DFT results

TiZrW₂N₄ in Amm2, lattice fixed to that of TiNbW₂N₄ | PBEsol+DMFT | calculated VBM–CBM gap: 0.00 eV
CdZn₃STe₃ in Amm2 | PBEsol | harmonic average of the effective mass of holes over crystal directions: 0.194 m_0 | arithmetic mean of the Voigt and Reuss shear moduli: 22.24 GPa | Hill Young's modulus E_H: 58.46 GPa | largest normal-mode wavenumber at the simulation cell's Brillouin-zone center: 271.8 cm-1 | Poisson's ratio (Voigt–Reuss–Hill average): 0.315 | polycrystalline longitudinal sound velocity: 3.846 km s⁻¹
CsRbZn₂Bi₂ in P4mm | r2SCAN | min. optical phonon freq. at Γ (imag. as negative): 27.03 cm-1
MgZn₃O₄ in P4̄3m, at 2 gigapascals | r2SCAN | calculated VBM–CBM gap: 1.86 eV [experiment: Mg0.25Zn0.75O (alloy, wurtzite, P63mc): band gap 3.8 eV (film, 300 K, optical absorption)]
TaAu₅ in C2/m, (001) in-plane biaxial strain of -1.5% | LDA | calculated VBM–CBM gap: 0.00 eV
ZnPb₃Te₄ in R3m | HSE12s | calculated E_g (direct): 1.494 eV
Sc2CoAg in P4/mmm | SOGGA | V/N: 16.9 Å^3/atom
TaVSi2As2 in P4mm | PBEsol | elastic constant C33: 340.5 GPa | elastic constant C44: 94.10 GPa | Drude ħω_p (rms average over x, y and z): 2.061 eV | ħω_p,ab: 1.941 eV | c-axis Drude plasma frequency: 2.283 eV | ⟨ρλ⟩ (orientational average): 42.44 10⁻¹⁶ Ω m²
Si5C2Ge3 in R3m, at 4 GPa | optB86b-vdW | V/N: 16.2 Å^3/atom
CrB₃ in R3̄m | r2SCAN | formation energy from the elements: -0.20 eV per atom
AuBiS₂ in R3̄m, biaxially strained by +1.5% in the (0001) plane, cell otherwise fixed | PBEsol (remark: without LO-TO splitting) | highest Γ-point phonon frequency: 383 cm-1
Cs₂Sb₂STe₂Se in P1 | optB86b-vdW | calculated VBM–CBM gap: 1.31 eV
Hf₄S₅Te₃ in Pm, +0.8% [100] uniaxial strain | r²SCAN+D3(BJ) | min. optical phonon freq. at Γ (imag. as negative): 17.31 cm-1
lanthanum fluoroselenide in R3̄m | PET-MAD-S 1.6 (machine-learned potential) | bulk modulus: 45 GPa
Mg₂CdZnO₄ in R3̄m, at 5 gigapascals | r2SCAN | volume strain ε_V: -2.764 %
HgBi₂F₈ in C2/m | r2SCAN | mean interatomic distance between bismuth and its 8 nearest neighbouring atoms: 2.411 Å
Y2C3N6 in C2/m | HSE06 | min. optical phonon freq. at Γ (imag. as negative): 109.7 cm-1
ZrRu2N3 in P4/mmm | r2SCAN | net magnetization: 0.31 μ_B/atom
Mg2CoCu3 in R-3m | HSE06 | bulk modulus: 101 GPa
SrZrP2O8 in C2/m | PBEsol | min. optical phonon freq. at Γ (imag. as negative): -41.54 cm-1 | mean electronic dielectric constant ε_∞: 3.111 | zero-frequency electronic refractive index (directional average): 1.764
Bi₅SbWO₁₂ in P1 | r2SCAN | formation energy from the elements: -1.54 eV per atom
SrCa2O3 in P-3m1, at 3 GPa | r²SCAN+rVV10 | calculated E_g (direct): 4.147 eV
Au₂GeSSe₂ in Cmc2₁ | PET-OMat-S (machine-learned potential) (remark: doubtful: it relaxed to a cell whose proportions differ from the given one's by over 8%) | bulk modulus: 6 GPa
Sr₂LaSbO₆ in C2/m | GW (G0W0@HSE06) | calculated E_g (direct): 6.548 eV